DFT results

Zn3PbSn2P6 (space group P-4m2); SevenNet-l3i5 (machine-learned potential); c44: 33.50 GPa
CuCo2Ni (space group R-3m); PBE; theoretical density: 8.940 g/cc; ⟨dNN⟩: 2.485 Å; lattice parameter along the a axis: 2.490 Å; lattice constant c: 24.93 Å; average Cu-site bond length (12 nearest neighbors): 2.529 Å
PbCl2 (lead chloride), 2D slab, -0.5% uniaxial strain along a shortest lattice vector; HSE06; ionization potential: 7.93 eV
TiAl3O6 (space group R3); PW91; magnetic moment: 0.10 μB per atom
Al5Co3 (space group Im-3m); r2SCAN+rVV10 (remark: doubtful: it includes the strain energy of another functional's geometry); formation enthalpy: -0.33 eV atom⁻¹
Lu2Ni3Si5 (space group Ibam); PBE; DOS within ~0.4 eV of EF: 0.276 states/eV per atom
rock-salt CaS (space group Fm-3m), +1.5% biaxial strain in the (001) plane, other dimensions held; WC; direction-averaged hole mass mh (harmonic mean): 0.497 m_0
Y2HgP2Br2 (space group R3m); PET-OMat-S (machine-learned potential); formation enthalpy: -1.13 eV atom⁻¹
kesterite-type CZTS; PBE; total-energy difference E − E_Pmn21: -9.23 meV per atom
Hf2TaS3Se3 (space group P3m1), -3.6% biaxial strain in the (0001) plane; PBE+rVV10L; calculated bandgap energy: 0.00 eV
BaCoSnTe4 (space group I-4); PBE; volume per atom: 36.1 Å³ per atom
Ti8Si5Ge3 (space group Pm), -1% biaxial strain in the (001) plane; MACE-MPA-0 (machine-learned potential); volume per atom: 15.1 Å³ per atom
CoCuSi2 (space group Pmc21), +1% biaxial strain in the (001) plane; PBEsol; DOS within ~0.2 eV of EF: 0.309 states/eV per atom; strain energy: 2.017 meV per atom; mean in-plane normal stress in the tension-positive convention: 2.294 GPa
Ba2TiRuO6 (space group C2/m); MACE-MPA-0 (machine-learned potential); min. optical phonon freq. at Γ (imag. as negative): -250.6 cm^-1
WNbS3Te (space group P-6m2); PBE+D3(BJ); volume per atom: 19.3 Å³ per atom
Ge5Si7 (space group P3m1); PBEsol; lattice parameter along the a axis: 3.898 Å; lattice constant c: 19.33 Å; theoretical density: 3.654 g/cc; ⟨dNN⟩: 2.388 Å; minimum first-shell distance around Si: 2.367 Å; first-shell Si bond distance (max.): 2.417 Å
MgZnMo2O8 (space group P2); PBE; calculated bandgap energy: 2.36 eV
Na5LiSe6 (space group P-62m); PET-MAD-S 1.6 (machine-learned potential); volume per atom: 25.0 Å³ per atom
LiCoO2 (lithium cobalt oxide) (space group P63mc); PBE; total-energy difference E − E_R-3m: 17.66 meV per atom
TiIr3O8 (space group C2/m), +3.6% uniaxial strain along [010], other dimensions held; PBEsol+U; DOS within ~0.4 eV of EF: 0.438 states/eV per atom
GaIn5N6 (space group P3m1), -2.4% uniaxial strain along [0001]; GFN1-xTB (tight binding); strain energy: 3.355 meV per atom; stress along the uniaxial loading direction (positive for tension): -2.638 GPa
TiTaO4 (space group Cmmm), -3% uniaxial strain along [010]; PBE; magnetic moment: 0.12 μB per atom
stishovite (silica), +4.5% shear strain between [001] and [110]; LDA; calculated direct band gap: 5.530 eV [observed: unstrained SiO2 (P42/mnm): optical gap = 8.75 eV (single crystal, 290 K, optical absorption threshold)]
D019 Fe3Sn, spins ferromagnetic; MS2; DOS within ~0.2 eV of EF: 0.599 states/eV per atom; spin polarization near the Fermi level: -14.71 %; maximum local spin moment: 2.475 μ_B [observed: Fe3Sn (P63/mmc): ordered moment = 2.27 μB (single crystal, for Fe, 2 K, SQUID saturation magnetisation per Fe)]
cubic perovskite SRO, at 5 GPa; PBE; lattice parameter along the a axis: 3.922 Å; theoretical density: 6.513 g/cc; ⟨dNN⟩: 2.124 Å [observed: SrRuO3 (orthorhombic, Pnma) at ambient pressure: density = 6.484 g/cm³]
W4Se7S (space group Cm); HSE06@PBE; calculated direct band gap: 1.639 eV
CoCuAl (space group P3m1); EAM (force field) (remark: doubtful: it relaxed to a cell whose proportions differ from the given one's by over 8%); volume per atom: 13.1 Å³ per atom
GaVCSi (space group P3m1); PBE; volume per atom: 15.4 Å³ per atom
Nb3AsP2 (space group Cm), Cm order with 50% unlike pairs; PBE; volume per atom: 16.7 Å³ per atom
SrCaSn2O6 (space group P4/mmm), on the lattice of SrCaRu2O6; PBE; ⟨dNN⟩: 2.135 Å; average Sn-site bond length (6 nearest neighbors): 1.974 Å
NbVCo6 (space group R3m); PBE; volume per atom: 11.4 Å³ per atom
orthorhombic barium titanate; HSEsol; calculated direct band gap: 4.182 eV [observed: BaTiO3 (tetragonal, P4mm): smallest direct gap = 3.05 eV (single crystal, 298 K, from k^2 extrapolation, optical absorption edge)]